When ordered In$_{0.5}$Ga$_{0.5}$Te in I222, No. 23 is calculated with HSE06@PBE (remark: doubtful: the step to a band edge, which was taken from another method's bands, may not hold here), the calculated smallest valence-to-conduction band gap at the same k-point is 0.478 eV.
When Zr3CrCo8 in R3m is calculated with DFT-PBE, the largest atomic spin magnetic moment is 2.960 μB.
We ran DFT-PBEsol on ordered K$_{0.5}$Li$_{0.5}$TaO$_3$ in R32, No. 155 (at 3 gigapascals) and found that its unit-cell edge length a is 5.444 Å, its lattice parameter c is 13.69 Å, its density ρ is 7.148 g/cm^3, its mean NN distance is 2.054 Å, its shortest O nearest-neighbour distance is 1.963 Å and its maximum first-shell O–neighbour separation r$_{max}$ is 1.994 Å.
We ran DFT (LDA) on Mo in Im-3m and found that its incompressibility is 291 GPa. When it is measured, the bulk modulus is 273 GPa (bcc, 298 K).
When a two-dimensional (2D) nanosheet of Ge$_3$SSe$_5$ is calculated with DFT-PBE, the calculated bandgap energy is 0.0 eV.
When Ni$_2$CoPtB$_2$ in Fmm2, No. 42 is calculated with DFT-PBE, the near-Fermi-level density of states (DOS, window half-width ≈ 0.2 eV) is 0.613 states/eV per atom, the spin polarization ratio near the Fermi energy is -8.01 % and the largest atomic spin magnetic moment is 0.858 μB.
When Co$_2$PdB in Pnma, No. 62 is calculated with MACE-MPA-0 (machine-learned potential) (remark: without LO-TO splitting), the ω$_{max}$(Γ) is 533 1/cm.
When MgZnO2 in Cm (+3% biaxial strain in the (001) plane, other dimensions held) is calculated with DFT-PBEsol, the mean NN distance is 2.006 Å, the shortest O nearest-neighbour distance is 2.000 Å and the maximum first-shell O–neighbour separation r$_{max}$ is 2.032 Å.
We ran PBE+D3(BJ) on Sn3SSe4Te in P3m1 and found that its near-Fermi-level density of states (DOS, window half-width ≈ 0.2 eV) is 0.186 states/eV per atom.
We ran MS2 on a sheet of Ge2S3Se (remark: doubtful) and found that its electron affinity χ is 5.5 eV.
We ran PBE+U on Zn2FeO3F in R-3c and found that its largest atomic spin magnetic moment is 4.170 μB.
When MoRu4 in P-6m2 (+2% biaxial strain in the (0001) plane, other dimensions held) is calculated with DFT-PBEsol, the mean NN distance is 2.666 Å, the shortest Ru nearest-neighbour distance is 2.640 Å and the maximum first-shell Ru–neighbour separation r$_{max}$ is 2.765 Å.
When MoMnN$_2$ in P$\bar{6}$m2, No. 187 is calculated with PW91 (remark: not the ground state), the calculated bandgap energy is 0.0 eV.
We ran DFT-r2SCAN on ordered Ge$_{0.75}$Si$_{0.25}$O$_2$ in C2/m, No. 12 (under uniaxial strain of -1.6% in the [001] direction) and found that its average electron effective mass is 0.31 m₀.
We ran PET-MAD-S 1.6 (machine-learned potential) on In$_4$B$_3$P$_7$ in R3m, No. 160 and found that its single-crystal elastic constant C44 is 36.74 GPa, its ν (Hill average) is 0.294, its theoretical Vickers hardness (H$_v$, empirical model) is 6.096 GPa, its longitudinal wave velocity of the polycrystalline aggregate is 5.642 km s⁻¹, its transverse wave speed c$_T$ in a polycrystalline solid is 3.045 km s⁻¹ and its θ$_D$ from the mean sound velocity is 377.2 K.
When Hg2O in Pn-3m is calculated with PET-MAD-S 1.6 (machine-learned potential), the average volume per atom is 22 Å³ per atom.
When InCu$_2$Ag in F$\bar{4}$3m, No. 216 (at 6 gigapascals) is calculated with WC, the near-Fermi-level density of states (DOS, window half-width ≈ 0.2 eV) is 0.255 states/eV per atom and the average Fermi velocity is 13.20 10⁵ m/s.
When AlNbHfY in Pmm2, No. 25 is calculated with PET-OMat-S (machine-learned potential), the lowest zone-centre optic mode frequency (negative when imaginary) is 69.38 1/cm.
We ran DFT (LDA) on ZnCuPb$_2$O$_4$ in P4/mmm, No. 123 and found that its ΔH$_f$ is -1.0 eV atom⁻¹.
We ran DFT (LDA) on Mg3Hg5Se2Te6 in R3m and found that its density ρ is 6.613 g/cm^3, its mean NN distance is 2.719 Å, its unit-cell edge length a is 4.469 Å, its lattice parameter c is 87.08 Å and its average of the 4 shortest interatomic distances from the Hg site is 2.742 Å.
When MoW$_2$ in Fmmm, No. 69 (under uniaxial strain of +3% in the [100] direction) is calculated with rSCAN, the near-Fermi-level density of states (DOS, window half-width ≈ 0.2 eV) is 0.484 states/eV per atom.
We ran DFT-PBEsol on HfN in Fm$\bar{3}$m, No. 225 (lattice fixed to that of InN) and found that its calculated bandgap energy is 0.0 eV. When unstrained HfN (Fm-3m) is measured, the band gap is 0 eV (a metal, no gap).
When Ta3NbO10 in Amm2 is calculated with PBE0@PBE, the calculated smallest valence-to-conduction band gap at the same k-point is 5.358 eV.
We ran PBE+rVV10L on trigonal Te (at 3 gigapascals) (remark: without LO-TO splitting) and found that its ω$_{max}$(Γ) is 127 1/cm. Experimentally, Te (crystalline tellurium, P3121) at ambient pressure has a highest zone-centre phonon of 142 cm⁻¹ (Raman scattering).